formula; symmetry; experiment; method; average volume per atom [Å3/atom]
Mg2HfIr2Au; P4/mmm; -; PBEsol; 16.4
eta-phase Zr3V3O; -; volume = 16.09 Å³/atom (diffraction); r2SCAN; 15.9
marcasite LiO2; -; volume = 9.61 Å³/atom (diffraction); r2SCAN; 9.0
CoGa(BO3)2; #148; -; r2SCAN+U; 8.2